Within GGA-PBE, thenardite-type Ag2SO4 is found to have an a-axis lattice constant of 5.658 angstrom, a lattice constant b of 11.80 angstrom, a c-axis lattice parameter of 12.27 angstrom, a D_calc of 5.056 g/cm3, a ⟨dNN⟩ of 1.727 angstrom and a minimum interatomic distance of 1.500 angstrom. Experimentally, it has a = 5.796, b = 10.224, c = 12.667 Å (diffraction, on the paper's own axes) and a density of 5450 kg/m³ (302 K).
Li2GeS3 (Cc, no. 9) was studied in GGA-PBE, where its a-axis lattice constant equals 6.661 angstrom, its lattice constant b equals 12.01 angstrom, its c-axis lattice parameter equals 6.490 angstrom, its D_calc equals 2.420 g/cm3, its ⟨dNN⟩ equals 2.285 angstrom and its conventional-cell β equals 105.0 degrees.
Within GGA-PBEsol, a (110) slab of SiO2 (roughly 11 angstroms thick) is found to have an a-axis lattice constant of 5.085 angstrom, a lattice constant b of 5.085 angstrom, a ⟨dNN⟩ of 1.597 angstrom and an out-of-plane distance between the outermost atoms of 9.891 angstrom.
A substitutional As impurity (As_Ge) in diamond-cubic Ge (Fd-3m, no. 227) (3.12% As-doped) was studied in r²SCAN, where its a-axis lattice constant equals 5.692 angstrom, its average of the 4 shortest interatomic distances from the doping site equals 2.513 angstrom and its ΔV/V (per-atom volumes) equals 0.946 %.
Within GGA-PBEsol, Si3Ge3N8 (R3) is found to have an a-axis lattice constant of 9.377 angstrom and a c-axis lattice parameter of 5.758 angstrom.
Au substituting for Zn (site 2 of 2) in Zn2HfSnO6 (R3) (25% Au) was studied in GGA-PBEsol, where its a-axis lattice constant equals 5.351 angstrom, its c-axis lattice parameter equals 14.36 angstrom, its average of the 3 shortest interatomic distances from the doping site equals 2.134 angstrom and its ΔV/V (per-atom volumes) equals 3.201 %.
ThCr2Si2 (I4/mmm) was studied in GGA-PBEsol, where its a-axis lattice constant equals 4.027 angstrom and its c-axis lattice parameter equals 10.35 angstrom. In experiments on ThCr2Si2 (I4/mmm), a = 4.043, c = 10.577 Å (ThCr2Si2 type, X-ray diffraction).
ordered W0.5Mo0.5N (P3m1, no. 156) was studied in GGA-PBEsol, where its a-axis lattice constant equals 2.835 angstrom and its c-axis lattice parameter equals 11.41 angstrom.
Within PBE+D3(BJ), As4P3I3 (Cm, no. 8) is found to have an a-axis lattice constant of 15.37 angstrom, a lattice constant b of 3.785 angstrom, a c-axis lattice parameter of 8.750 angstrom, a D_calc of 5.053 g/cm3, a ⟨dNN⟩ of 2.559 angstrom and a conventional-cell β of 93.30 degrees.
Substitutional Sb on the Hf site (Sb_Hf) (site 2 of 4) in Hf6CN5 (P2/m, no. 10) (16.7% Sb-doped) was studied in GGA-PBEsol, where its a-axis lattice constant equals 5.646 angstrom, its lattice constant b equals 3.217 angstrom, its c-axis lattice parameter equals 7.962 angstrom, its average of the 6 shortest interatomic distances from the doping site equals 2.402 angstrom and its ΔV/V (per-atom volumes) equals 5.020 %.
Within GGA-PBEsol, Mo2Re (Fmmm, no. 69) is found to have an a-axis lattice constant of 3.103 angstrom, a lattice constant b of 4.410 angstrom, a c-axis lattice parameter of 13.23 angstrom, a D_calc of 13.87 g/cm3, a ⟨dNN⟩ of 2.689 angstrom and a minimum interatomic distance of 2.689 angstrom.
Within GGA-PBEsol, substitutional S on the C site (S_C) in ordered Ti2In0.5Al0.5C (P-6m2, no. 187) (1 of 8 replaced) is found to have an a-axis lattice constant of 3.106 angstrom, a c-axis lattice parameter of 13.81 angstrom, an average of the 6 shortest interatomic distances from the doping site of 2.260 angstrom and a ΔV/V (per-atom volumes) of 2.056 %.